DFT results

When a neutral I-on-Na antisite in NaICl2 in R-3m (28-atom cell) is calculated with SCAN+rVV10, the total magnetization of the cell is 1.999 μ_B and the largest local spin magnetic moment μ_spin is 0.803 μ_B. We ran DFT (PBEsol) on a (110) slab of InCu2Mg (with a thickness of about 11 Å) and found that its vacuum work function is 4.22 eV. We ran r2SCAN meta-GGA on antimony incorporated on the arsenic sublattice in NiCeAs in P-6m2 (1 in every 8 substituted) (remark: doubtful: the cells may be in different spin or electronic states, so their differences needn't come from the stated change) and found that its average DOS within approximately ±0.4 eV of the Fermi level is 0.833 states/eV per atom, its electron spin polarization in an energy window around EF is 66.92 %, its total magnetization of the cell is 8.078 μ_B and its largest local spin magnetic moment μ_spin is 0.884 μ_B. When the (010) surface plane of ZnCdMg2Se4 in Cm (8.3-Å-thick slab) is calculated with r²SCAN+D3(BJ) (remark: doubtful: it includes the strain energy of another functional's geometry), the E_surf is 0.52 J/m^2. When In6P2As3Sb in P3m1 is calculated with HSEsol, the average DOS within approximately ±0.4 eV of the Fermi level is 0.396 states/eV per atom. When rhenium incorporated on the indium sublattice in damiaoite (In2Pt) (1 in every 16 substituted) is calculated with r2SCAN meta-GGA, the average DOS within approximately ±0.4 eV of the Fermi level is 0.462 states/eV per atom. When GaAl3Ge2O10 in Cm is calculated with DFT-LDA (remark: doubtful: it includes the strain energy of another functional's geometry), the enthalpy of formation is -2.63 eV per atom. We ran PET-OMAD-S (machine-learned potential) on SnW4V4 in Imm2 and found that its enthalpy of formation is 0.01 eV per atom. When neutral interstitial oxygen in Zr3HfSb2As2 in P3m1 (32-site supercell) is calculated with r2SCAN meta-GGA, the maximum host-atom displacement is 0.709 Å. When a neutral H interstitial in Ra2YMoO6 in Fm-3m (30-atom cell, from the pure elements) is calculated with r2SCAN meta-GGA (remark: doubtful: the cell's symmetry or starting geometry may have kept it from a lower structure), the E_f is 2.56 eV. When MgP4 (magnesium tetraphosphide) in P21/c is calculated with HSE06 hybrid DFT, the volume per atom is 19.5 Å³/atom. Experimentally, MgP4 (P21/c) has a volume of 19.46 Å³/atom (diffraction). We ran vdW-DF-cx on Pt4La3Ge2 in C2/m and found that its average DOS within approximately ±0.2 eV of the Fermi level is 0.657 states/eV per atom. When a neutral Mo-on-Ag antisite in Mo7Ag in P4/mmm (32-atom cell, Mo-rich) is calculated with PET-OMat-S (machine-learned potential), the E_f is -0.04 eV. We ran r2SCAN meta-GGA on a (110) slab of AlCuCoIr (~8 Å thick, outermost Al replaced by Ga) and found that its magnetization M is 0.47 μB per atom. When the (110) surface plane of rock-salt strontium polonide (11.9-Å-thick slab) is calculated with HSE06 hybrid DFT, the EA is 2.70 eV. We ran HSE06 hybrid DFT on the (110) surface of AgCu5 in P4/mmm (5.6 Å film) and found that its average DOS within approximately ±0.2 eV of the Fermi level is 0.304 states/eV per atom.